## orthorhombic RuCo₂PtAl₄ intermetallic (Cmmm, orthorhombic)
SevenNet-0 (machine-learned potential) results
remark: without LO-TO splitting
ω_max(Γ): 376 cm^-1

## ZnGeN2 (R-3m)
PBEsol results
softest optical mode frequency at q = 0 (negative if unstable): 92.24 cm^-1

## orthorhombic MnIr₂Au intermetallic (Pmm2, orthorhombic)
r2SCAN results
remark: not the ground state
net magnetization: 0.8 μ_B/atom

## orthorhombic BiMnO₂S (Fmm2, orthorhombic)
rev-vdW-DF2 results
net magnetization: 0.0 μ_B/atom

## Al2Se3 (C2/m)
PBE+D3 results
cell volume per atom: 22 Å³ per atom
experiment: Al2Se3 (Cc): volume 24.63 Å³/atom (diffraction)

## tetragonal strontium lead titanium oxide Sr₂PbTiO₆ (P4/mmm, tetragonal)
AM05 results
second-order elastic constant C13: 76.58 GPa
second-order elastic constant C33: 296.3 GPa
second-order elastic constant C44: 65.83 GPa
Poisson's ratio (Voigt–Reuss–Hill average): 0.268
vL (polycrystal): 6.344 km s⁻¹
polycrystalline transverse sound velocity: 3.571 km s⁻¹

## tetragonal barium strontium ruthenium oxide BaSrRu₂O₆ (P4/mmm, tetragonal)
r2SCAN results
DOS near EF (about ±0.2 eV): 0.253 states/eV per atom
spin polarisation in the vicinity of the Fermi level: -62.41 %
highest spin moment of any atom: 1.472 μ_B

## PbMgSeTe (R3m)
LDA results
remark: without LO-TO splitting
ω_max(Γ): 299 cm^-1

## Ti3Ga (I4/mmm)
PBE results
remark: doubtful: it includes the strain energy of another functional's geometry
ΔE relative to P63/mmc: 11.71 meV per atom

## tetragonal PbRuO₂S (P4/mmm, tetragonal)
MACE-MPA-0 (machine-learned potential) results
K0: 99 GPa

## orthorhombic magnesium zinc oxide Mg₂ZnO₃ (Immm, orthorhombic), biaxial ε∥ = -2%, (010) plane
HSE06@PBE results
computed minimum direct band gap: 5.107 eV

## tetragonal B₂AsSb (P4̄m2, tetragonal), biaxial ε∥ = -2%, (001) plane
r2SCAN results
energy difference ΔE with respect to the unstrained lattice: 10.93 meV per atom
average in-plane stress (tensile positive): -5.647 GPa

## monoclinic Cd₂Sc₂InGaO₈ (C2/m, monoclinic)
HSEsol results
computed energy gap: 3.2 eV

## monoclinic indium oxide In₂O₃ (C2/m, monoclinic)
PBE results
ρ_calc: 6.691 g/cm3
⟨dNN⟩: 2.111 Å
lattice parameter along the a axis: 12.34 Å
length of lattice vector b: 3.364 Å
unit-cell edge length c: 6.917 Å
cell angle beta (conventional cell): 106.2 deg
experiment: In2O3 (phase not stated): density 7.179 g/cm³ (cubic)

## cubic thallium lead iodide TlPbI₃ (Pm3̄m, cubic)
GW (G₀W₀@PBE) results
computed energy gap: 1.8 eV
experiment: TlPbI3 (Cmcm): band gap 2.25 eV (single crystal)

## orthorhombic indium gallium aluminum antimonide InGa₂AlSb₄ (Pmm2, orthorhombic), biaxial ε∥ = -2.25%, (100) plane
PBEsol results
energy difference ΔE with respect to the unstrained lattice: 10.16 meV per atom
average in-plane stress (tensile positive): -2.379 GPa

## YInAl2N4 (C2/m)
PBE0 results
computed minimum direct band gap: 3.852 eV

## trigonal W₄Se₇Te (P3m1, trigonal), biaxial ε∥ = +1.5%, (0001) plane
SevenNet-0+D3(BJ) (machine-learned potential) results
cell volume per atom: 21 Å³ per atom

## orthorhombic lanthanum mercury lead silicide La₂HgPbSi₂ (Imm2, orthorhombic), uniaxially strained by -0.75% along [100]
PBEsol results
DOS near EF (about ±0.2 eV): 0.389 states/eV per atom
energy difference ΔE with respect to the unstrained lattice: 0.394 meV per atom
stress along the uniaxial loading direction (positive for tension): -0.606 GPa

## BiNb2SbS4 (P-3m1), +0.5% biaxial strain in the (0001) plane
PBEsol results
computed energy gap: 0.0 eV

## monoclinic Cd₃SO₆ (P2₁/m, monoclinic)
rev-vdW-DF2 results
ρ_calc: 5.851 g/cm3
⟨dNN⟩: 1.875 Å
lattice parameter along the a axis: 6.421 Å
length of lattice vector b: 5.866 Å
unit-cell edge length c: 7.169 Å
cell angle beta (conventional cell): 102.0 deg

## orthorhombic hafnium zirconium selenide Hf₃ZrSe₈ (Cmmm, orthorhombic)
SevenNet-l3i5 (machine-learned potential) results
cell volume per atom: 23 Å³ per atom

## rhombohedral BaTiO₃ (R3m, rhombohedral), +1.6% strain along the [0001] axis, no transverse cell relaxation
PBE results
energy difference ΔE with respect to the unstrained lattice: 1.819 meV per atom
stress along the uniaxial loading direction (positive for tension): 2.857 GPa

## tetragonal Ru₂Co₂Cu₃Al₇ intermetallic (P4mm, tetragonal), biaxial ε∥ = +1.6%, (001) plane
PBE results
out-of-plane strain normal to (001): -2.059 %